HSE06+D3(BJ) gives trigonal Pt$_3$SnZrSe$_{10}$ (P3m1, No. 156) (+0.8% biaxial strain in the (0001) plane) a DOS near E$_F$ (about ±0.4 eV) of 0.098 states/eV per atom, an elastic strain energy of 1.586 meV per atom and an average of the two in-plane principal stresses (tension taken as positive) of 1.487 GPa.

HSE06 gives orthorhombic In$_3$PAs$_2$ (Imm2, No. 44) (+1.6% biaxial strain in the (001) plane, other dimensions held) a theoretical band gap E$_g$ of 0.5 eV. Experimentally, unstrained In3PAs2 (alloy, F-43m) has a band gap of 0.7 eV (0 K, transmission edge and photoluminescence).

HSE06 predicts that cubic antiperovskite Ca3GeO (Pm-3m) (+3% biaxial strain in the (001) plane, other dimensions held) has a strong-absorption onset (α = 10 μm⁻¹) of 1.605 eV, a reflectance (589 nm) of 36.02 %, a refractive index at 589 nm of 3.577, an imaginary refractive index (589 nm) of 1.190, a refractive index at 193 nm of 0.843 and an imaginary refractive index (193 nm) of 1.266.

PBEsol predicts that InNi4 (Immm) (spins alternating (110) planes) has a net magnetization of 0.0 Bohr magnetons per atom.

PBEsol predicts that orthorhombic nickel digermanide (NiGe$_2$) (Cmce, No. 64) (+2% biaxial strain in the (010) plane, other dimensions held) (remark: doubtful) has an elastic strain energy of 10.19 meV per atom.

PBEsol gives Ta2Nb2VC5 (R3m) a volume per atom of 11 Å³/atom.

HSE06 predicts that zinc oxide (ZnO) (+2.4% biaxial strain in the (10-10) plane, other dimensions held) has a theoretical E$_g$^dir of 2.319 eV, a m$_h$* (harmonic average over directions) of 0.746 m₀, an elastic strain energy of 12.45 meV per atom and an average of the two in-plane principal stresses (tension taken as positive) of 6.964 GPa. When unstrained ZnO (P63mc) is measured, the band gap is 3.2 eV (300 K). When unstrained ZnO (wurtzite, P63mc) is measured, the hole mass is 0.59 m_e (single value).

PET-OMat-S (machine-learned potential) predicts that Hf2Ir3Ni4 (C2/m) has a heat of formation of -0.4 eV/atom.

r²SCAN predicts that monoclinic Pd$_5$Pt$_2$ (C2/m, No. 12) (+1% biaxial strain in the (001) plane) has a longest center-to-vertex distance in the Pd coordination polyhedron of 2.811 Å and a perpendicular strain ε$_⊥$ along the (001) normal of -1.363 %.

MACE-MPA-0 (machine-learned potential) gives monoclinic SnSi$_3$S$_8$ (C2, No. 5) a volume per atom of 25 Å³/atom.

r²SCAN predicts that monoclinic Sn$_8$PtPd$_5$ (P2/m, No. 10) has a DOS near E$_F$ (about ±0.4 eV) of 0.339 states/eV per atom.

PBEsol gives hexagonal CuVO$_2$ (P6$_3$/mmc, No. 194) (on the lattice of ScCuO2) (remark: doubtful) a largest on-site spin moment of 1.587 μB.

MS-PBEl gives tetragonal Mn$_8$Ge (I4/mmm, No. 139) (remark: doubtful: it includes the strain energy of another functional's geometry) a heat of formation of 0.2 eV/atom.

HSE06 predicts that tetragonal ZnPtY$_2$ (P4/mmm, No. 123) has a DOS near E$_F$ (about ±0.2 eV) of 0.470 states/eV per atom, an average v$_F$ of 5.487 10⁵ m/s, a VRH shear modulus G of 40.74 GPa, a modulus of elasticity (Hill average) of 105.4 GPa, a c$_{11}$ of 142.5 GPa and a c$_{12}$ of 61.06 GPa.

HSE06 predicts that Sc2Ga4AlInO12 (C2, #5) (+2% [100] uniaxial strain, lateral dimensions fixed) has a theoretical E$_g$^dir of 4.521 eV.

HSE06 predicts that rhombohedral rubidium dibromoiodide (RbIBr$_2$) (R-3m, No. 166) (+1.2% uniaxial strain along [0001]) has a theoretical band gap E$_g$ of 3.0 eV.

HSE06 gives tetragonal AlIn$_4$Ca$_5$ (P4/mmm, No. 123) a heat of formation of -0.4 eV/atom.

PBEsol predicts that monoclinic SnMo$_2$Hf (P2$_1$/m, No. 11) has a heat of formation of -0.1 eV/atom.

PBEsol predicts that wurtzite ZnSe (P63mc) has a heat of formation of -0.7 eV/atom. As measured, ZnSe (F-43m) has a formation enthalpy of -163 kJ/mol, or -0.8447 eV/atom (298 K).

PET-OMat-S (machine-learned potential) predicts that monoclinic HfAg$_2$Se$_3$ (C2/m, No. 12) (remark: without LO-TO splitting) has a highest-frequency Γ mode without LO–TO splitting of 217 cm^-1.

PBEsol predicts that α-AgSbS2 (C2/c) (+2.4% biaxial strain in the (100) plane, other dimensions held) has a theoretical band gap E$_g$ of 1.2 eV. Experimentally, unstrained AgSbS2 (miargyrite, C2/c) has a band gap of 1.7 eV.

LDA gives an isolated sheet of BiSb$_3$SeTe$_5$ (remark: doubtful) an ionization potential (IP) of 5.3 eV.

PET-OMat-S (machine-learned potential) gives triclinic SnInCuTeSe$_3$ (P1, No. 1) (+2.4% uniaxial strain along [010]) a volume per atom of 29 Å³/atom.

r²SCAN predicts that orthorhombic La$_4$AsPTe$_2$ (Pmm2, No. 25) has a longest center-to-vertex distance in the As coordination polyhedron of 3.166 Å.

SevenNet-0 (machine-learned potential) gives cubic ScCa$_2$SbO$_6$ (Fm-3m, No. 225) (remark: without LO-TO splitting) a highest-frequency Γ mode without LO–TO splitting of 834 cm^-1.

MACE-MPA-0 (machine-learned potential) gives tetragonal strontium orthogermanate (Sr$_2$GeO$_4$) (I4/mmm, No. 139) a volume per atom of 13 Å³/atom.

HSE06 gives hexagonal NbNaSe$_2$ (P-6m2, No. 187) a volume per atom of 20 Å³/atom. Experimentally, NbNaSe2 (P63/mmc) has a volume of 20.10 Å³/atom (diffraction).

r2SCAN+D3(BJ) predicts that monoclinic TaPCl (Cm, No. 8) (+2% biaxial strain in the (001) plane) has a longest center-to-vertex distance in the Ta coordination polyhedron of 2.720 Å and a perpendicular strain ε$_⊥$ along the (001) normal of -1.561 %.

r²SCAN predicts that MoCrV2 (P4/mmm) has a theoretical density of 7.812 g cm⁻³, a mean nearest-neighbour distance of 2.584 Å, an a of 4.213 Å, a cell parameter along the c axis of 2.992 Å and an average of the 8 shortest interatomic distances from the Mo site of 2.584 Å.

PBEsol+SOC predicts that orthorhombic CuMn$_5$ (Cmmm, No. 65) has a net magnetization of 0.0 Bohr magnetons per atom.

r2SCAN+D3(BJ) gives monoclinic C$_7$H$_8$N$_4$Te (P2$_1$, No. 4) a mean distance between the Te site and its first-shell neighbors of 2.061 Å.

r²SCAN gives monoclinic PtNiZr$_4$Ge$_2$Si$_2$ (Cm, No. 8) an a of 10.20 Å, a unit-cell parameter b of 3.926 Å, a cell parameter along the c axis of 9.618 Å, a theoretical density of 8.032 g cm⁻³, a mean nearest-neighbour distance of 2.544 Å and a lattice angle β of the conventional cell of 118.2 °.